First-principles data

[GGA-PBEsol] LaLuO3 (P3m1, No. 156): static εr = 21.2 [observed: LaLuO3 (perovskite, Pnma): static permittivity = 22 (single crystal)]
[GGA-PBEsol] C3Si (P3m1, No. 156), +3.6% shear, axes [0001] and [1-100]: static εr = 8.9
[GGA-PBEsol] Mg2PI (P3m1, No. 156) (remark: doubtful): static εr = 9.6
[GGA-PBEsol] ThTi2O6 (C2/c, No. 15), ε_[010] = -0.5%, uniaxial: static εr = 33.8
[GGA-PBEsol] HfZrO4 (P-4m2), +1.6% uniaxial strain along [110] (remark: doubtful): static εr = 73.9 [observed: Hf0.5Zr0.5O2 (alloy, Pca21): static permittivity = 36 (10 nm film, 1 kHz, zero bias, oxygen-rich (10 s ozone dose), ferroelectric, small-signal capacitance)]
[GGA-PBEsol] HfSnO4 (R-3m, No. 166): static εr = 25.9
[GGA-PBEsol] NaAgCl2 (P4/mmm, No. 123), (110)-plane biaxial strain: +1.6%: static εr = 11.0
[GGA-PBE] TiSiC2 (P63mc, No. 186), (11-20)-plane biaxial strain: +0.8% (remark: doubtful): static εr = 19.5
[GGA-PBEsol] rutile GeO2 (P42/mnm), +1% biaxial strain in the (001) plane: static εr = 14.8 [observed: unstrained GeO2 (P42/mnm): static permittivity = 14.5 (single crystal, in the basal plane, infrared reflectance)]
[GGA-PBE] SnGe3O8 (Cmmm), -4.5% uniaxial strain along [001], other dimensions held: static εr = 15.0
[GGA-PBEsol] CaPbO2 (Pmma, No. 51): static εr = 50.1
[GGA-PBE] InAl3As4 (P-43m, No. 215), ε_[001] = +1.5%, uniaxial (remark: doubtful): static εr = 13.2
[GGA-PBEsol] Cs2O6IBr (Cm, No. 8), (001)-plane biaxial strain: -3%: static εr = 6.7
[PBE+D3(BJ)] Al2SeS (P-6m2, No. 187), (0001)-plane biaxial strain: +2.25%: static εr = 8.4
[GGA-PBEsol] NaBr2F (P4/mmm, No. 123) (remark: doubtful): static εr = 19.2
[r²SCAN] Tl3SbS3 (R3m), +2.25% uniaxial strain along [11-20]: static εr = 20.5
[GGA-PBEsol] Mg3P2 (P-3m1): static εr = 21.0
[GGA-PBE] CSi2O6 (C2, No. 5): static εr = 5.6
[GGA-PBEsol] GeSiC2 (P3m1, No. 156): static εr = 10.8
[GGA-PBE] 3C-SiC, (001)-plane biaxial strain: +0.5%: static εr = 10.4 [observed: unstrained SiC (3C, F-43m): static permittivity = 9.7 (300 K)]
[PBE+D3(BJ)] ZnCl2 (R-3m), at 1 GPa: static εr = 9.0
[GGA-PBEsol] MgZn3S4 (P3m1, No. 156), ε_[0001] = -2.4%, uniaxial: static εr = 8.3
[GGA-PBEsol] cubic double perovskite Ba2ZnWO6, ε_[110] = -1.2%, uniaxial: static εr = 30.4 [observed: unstrained Ba2ZnWO6 (Fm-3m): static permittivity = 28.1 (ceramic, at 8 GHz, sintered at 1340 C)]
[GGA-PBE] MgZn2O3 (Imm2): static εr = 8.5